Calculated properties

With DFT (r2SCAN), we obtain for Hf3NbO8 [P-4m2] (+1% biaxial strain in the (001) plane) (remark: doubtful: the average over energy may be far from the value at the Fermi level itself, and can even change the other way) a density of states within about 0.4 eV of the Fermi energy of 0.254 states/eV per atom. With DFT-PBE, we obtain for orthorhombic Cd3PSb [#67] (on the lattice of Cd3PAs) a computed band gap of 0.0 eV. With SCAN, we obtain for Sn2SiGeS4Se4 [C2] a hole conductivity effective mass (directional harmonic mean) of 0.813 m0. Calculations on tetragonal CoZrP2 [#129] with MACE-MPA-0 (machine-learned potential) yield a lowest zone-centre optic mode frequency (negative when imaginary) of 93.37 cm^-1. Calculations on a freestanding sheet of HfSeTe (+6% biaxial strain in its plane) with WC (remark: doubtful) yield an electron affinity of 4.6 eV. Calculations on wurtzite MgTe [#186] with DFT (r2SCAN) yield an average volume per atom of 34 Å³ per atom. Experiment gives MgTe (P63mc) a volume of 33.00 Å³/atom (diffraction). Calculations on trigonal InGaP2 [#156] (-1.5% biaxial strain in the (0001) plane) with PBE0 yield a computed band gap of 2.4 eV. Experiment gives unstrained Ga0.5In0.5P (alloy, F-43m) a band gap of 1.92 eV (298 K, totally disordered alloy, near 1:1 Ga:In). Calculations on trigonal YSc2N3 [#164] with DFT (r2SCAN) yield an elastic modulus C33 of 410.9 GPa and an elastic modulus C44 of 145.6 GPa. With DFT-PBE, we obtain for tetragonal NiCu2Ag [#123] a lowest zone-centre optic mode frequency (negative when imaginary) of 117.8 cm^-1. Calculations on In2PAs [P-4m2] with DFT-PBEsol yield an average volume per atom of 27 Å³ per atom. With DFT-PBE, we obtain for B2 NiAl [Pm-3m] (at 4 GPa) a density of states within about 0.2 eV of the Fermi energy of 0.414 states/eV per atom and a Fermi-surface average of v_F of 7.366 10⁵ m/s. With DFT-PBEsol, we obtain for TiAl3-type TaNi3 (at 6 GPa) an average volume per atom of 12 Å³ per atom. In experiments on TaNi3 (I4/mmm) at ambient pressure, the volume is 12.26 Å³/atom (diffraction). Calculations on tetragonal TaNbC2 [#123] with WC yield a lowest zone-centre optic mode frequency (negative when imaginary) of 183.3 cm^-1. Calculations on tetragonal InBi [#129] (-2.4% uniaxial strain along [001]) with PBE+D3(BJ) yield a lowest zone-centre optic mode frequency (negative when imaginary) of 51.22 cm^-1. With DFT-PBE, we obtain for Zr2CN [C2/m] (+3.6% biaxial strain in the (001) plane) an average volume per atom of 13 Å³ per atom. With DFT-PBEsol, we obtain for a freestanding sheet of HfSn3Se6S2 a lattice parameter a of 7.506 angstrom, a length of lattice vector b of 12.97 angstrom, a mean nearest-neighbor separation of 2.639 angstrom and an out-of-plane distance between the outermost atoms of 3.224 angstrom.